Simulation summary

| Compound | Space group | System | Functional | Remark | Result | experiment |
|---|---|---|---|---|---|---|
| iridium ditelluride (IrTe$_{2}$) | C2/m | +2% biaxial strain in the (001) plane | DFT (r2SCAN) | - | a 20.46 Å; b 4.110 Å; unit-cell parameter c 5.285 Å; theoretical density 10.03 g/cm^3; average nearest-neighbour interatomic distance 2.666 Å; shortest Te nearest-neighbour distance 2.644 Å | IrTe2 (C2/m): a = 19.945, b = 3.996, c = 5.313 Å (powder XRD, on the paper's own axes); unstrained IrTe2 (P-3m1): density 10.3 g/cm³ (X-ray density) |
| NbBiCa$_{2}$O$_{6}$ | P4/mmm | - | DFT-PBEsol | doubtful: it includes the strain energy of another functional's geometry | ΔE$_{f}$ -2.19 eV/atom | - |
| bismuth arsenide (BiAs) | R3m | - | rVV10 | without LO-TO splitting | ω$_{max}$(Γ) 153 cm^-1 | - |
| Bi$_{4}$S$_{3}$Se$_{3}$ | - | 2D sheet | DFT-PBEsol | - | conduction band minimum below the vacuum level 5.34 eV | - |
| bismuth antimonide (BiSb) | P6$_{3}$mc | - | DFT-PBE | - | D(E) averaged from about 0.2 eV below to about 0.2 eV above E$_{F}$ 0.337 states/eV per atom; ⟨v$_{F}$⟩ 3.233 10⁵ m/s | - |
| GaPb$_{2}$SbO$_{6}$ | P4/mmm | - | DFT (LDA) | - | modulus of rigidity (Hill average) 100.5 GPa; Hill-averaged Young's modulus 252.6 GPa; second-order elastic constant C$_{11}$ 326.3 GPa; second-order elastic constant C$_{12}$ 101.2 GPa; second-order elastic constant C$_{13}$ 104.6 GPa | - |
| Ge$_{4}$SSe$_{3}$ | Pm | - | DFT (LDA) | doubtful: it includes the strain energy of another functional's geometry | ΔE$_{f}$ -0.24 eV/atom | - |
| trititanium aluminide (Ti$_{3}$Al) | P6$_{3}$/mmc | +2.4% shear strain between [0001] and [1-100] | DFT-PBEsol | - | total energy per atom referenced to zero strain 1.808 meV atom⁻¹; shear stress σ$_{s}$ 1.518 GPa | - |
| NiFeB | Fmmm | -2% biaxial strain in the (010) plane | DFT (LDA) | - | D(E) averaged from about 0.2 eV below to about 0.2 eV above E$_{F}$ 0.782 states/eV per atom; spin polarization near E$_{F}$ -19.99 %; maximum site-projected spin moment 1.887 μB | - |
| cubic rubidium hexaiodostannate | - | - | PBEsol+D3 | - | ΔE$_{f}$ -1.37 eV/atom | - |
| Al$_{4}$Co$_{2}$RhRu | Pmm2 | +0.5% uniaxial strain along [001] | MACE-MPA-0 (machine-learned potential) | - | volume per atom 12.7 Å³ per atom | - |
| InCuAg$_{2}$ | Pmm2 | - | DFT (r2SCAN) | - | volume per atom 16.9 Å³ per atom | - |